ErAu (Pm-3m) was studied in revPBE+D3, where its volume per atom equals 21.6 Å^3/atom. When it is measured, the volume is 22.08 Å³/atom (diffraction).
neodymium ditelluride (P4/nmm) was studied in BEEF-vdW, where its volume per atom equals 31.7 Å^3/atom. In experiments on it, the volume is 29.30 Å³/atom (diffraction).
B19 TiPt (Pmma) was studied in r2SCAN, where its spin moment at the Ti site equals 0.34 μ_B.
antimony telluroiodide (C2/m) was studied in vdW-DF3-opt2, where its formation energy per atom equals -0.22 eV per atom. Experiment gives it a formation enthalpy of -55.9 kJ/mol, or -0.193 eV per atom (at 298 K, by electromotive force measurements).
calcium tungstate (I4₁/a) was studied in optB88-vdW, where its bulk modulus equals 83 GPa. In experiments on it, the bulk modulus is 78 GPa.
Within r2SCAN, orthorhombic tin selenide (Pnma) (on the r2SCAN+D4 structure) (remark: of the electrons alone, at long wavelengths) is found to have a refractive index n of 3.69 and a birefringence of 0.194. In the lab, it shows a refractive index of 3.8 (at 589 nm).
monoclinic cesium dihydrogen phosphate (P2₁/m) was studied in r2SCAN+D4, where its formation energy per atom equals -1.98 eV per atom. As measured, it has a formation enthalpy of -374 kcal/mol (298 K).
Within PBEsol, NiAs-type PtSn (P63/mmc) is found to have a volume per atom of 20.0 Å^3/atom. In the lab, PtSn (P63/mmc) shows a volume of 19.78 Å³/atom (diffraction).
NaBaP₃O₉ (P2₁2₁2₁) (on the r2SCAN structure) was studied in mTASK, where its calculated E_g^dir equals 8.93 eV.
Within vdW-DF2, NbIr (P4/mmm) is found to have an elastic stiffness coefficient c33 of 364 GPa, an elastic stiffness coefficient c44 of 105 GPa and an elastic stiffness coefficient c66 of 38.9 GPa.
Within r2SCAN, CaZn₂P₂ (P-3m1) is found to have a volume per atom of 19.0 Å^3/atom. Experiment gives it a volume of 19.31 Å³/atom (diffraction).
Within r2SCANh, skutterudite cobalt triarsenide (Im-3) is found to have a cell parameter a of 8.172 Å. Experiment gives it a = 8.206 Å (skutterudite, 298 K).
Within BLYP, B2 TmZn is found to have an elastic stiffness coefficient c33 of 86.0 GPa, an elastic stiffness coefficient c44 of 36.6 GPa and an elastic stiffness coefficient c66 of 36.6 GPa. As measured, TmZn (Pm-3m) has a C44 of 52.2 GPa (300 K).
Within B3LYP, scacchite (MnCl2) (R-3m) (remark: it relaxed far from the starting structure) is found to have a volume per atom of 36.2 Å^3/atom.
Co3S4 (Fd-3m) was studied in OFR2, where its cell parameter a equals 9.323 Å. In experiments on Co3S4 (Fd-3m), a = 9.401 Å (linnaeite, spinel type, 298 K, X-ray diffraction).
Within vdW-DF-cx, orthorhombic germanium disulfide is found to have a formation energy per atom of -0.34 eV per atom. Measurements on GeS2 (P21/c) find a formation enthalpy of -125 kJ/mol (at 298 K, by fluorine bomb calorimetry).
Within PBE, B2 ScPt is found to have a volume per atom of 18.0 Å^3/atom. In the lab, ScPt (Pm-3m) shows a volume of 17.45 Å³/atom (diffraction).
Within BLYP, MgAl2O4 spinel (Fd-3m) (remark: the highest polar mode's) is found to have a zone-center transverse-optic mode frequency ω_TO of 629 cm-1.
CsTmZnTe₃ (Cmcm) was studied in HSE06+D3 (remark: 4f levels left out), where its calculated E_g^dir equals 2.03 eV.
Within PBE, inverse spinel magnesium ferrite (Imma) is found to have a spin moment at the Fe site of 3.46 μ_B. In experiments on MgFe2O4 (spinel, Fd-3m), the ordered moment is 3.89 μB (for Fe, Fe3+ on tetrahedral A site, 14 mol% Mg on A sites, neutron diffraction).
Within RPBE, Ca₂AlNbO₆ (P2₁/c) is found to have a formation energy per atom of -2.79 eV per atom.
palladium iodate (Pbca) (on the r2SCAN+rVV10 structure) was studied in LC-ωPBE, where its calculated band-gap energy equals 8.52 eV.
YAu₂ (I4/mmm) was studied in rev-vdW-DF2, where its volume per atom equals 20.8 Å^3/atom.
TbPO4 (I41/amd) was studied in PBE, where its bulk modulus equals 134 GPa.
Within HSE06, SmBiW2O9 (Pnma) (on the r2SCAN structure) (remark: 4f levels left out) is found to have a calculated band-gap energy of 4.39 eV.
bismuth telluroiodide (P3m1) was studied in r2SCAN+rVV10, corrected for spin-orbit coupling, where its calculated E_g^dir equals 0.37 eV. Measurements on BiTeI (P-3m1) find a band gap of 0.38 eV.
Within AM05, Ti₅Ge₃ (P6₃/mcm) is found to have a volume per atom of 15.6 Å^3/atom. When it is measured, the volume is 16.06 Å³/atom (diffraction).
Within HSE06+D3, B2 MgAg is found to have a cell parameter a of 3.244 Å. When it is measured, a = 3.287 Å (CsCl type (B2)).
Within HSE06, D022 VPt₃ (I4/mmm) is found to have a formation energy per atom of -0.58 eV per atom. When it is measured, the formation enthalpy is -110 kJ/mol (direct synthesis calorimetry at 1473 K).
PrNi5 (P6/mmm) was studied in optB86b-vdW (remark: 4f moments left out), where its spin moment at the Ni site equals 0.36 μ_B.
Fe2MnGa (Fm-3m) was studied in HSE06 (remark: in its own antiferromagnetic order), where its magnetic moment equals 0.00 μ_B/atom.
BaAl4Se7 (Pc) was studied in PBE, where its volume per atom equals 27.5 Å^3/atom. In the lab, it shows a volume of 25.32 Å³/atom (93 K, diffraction).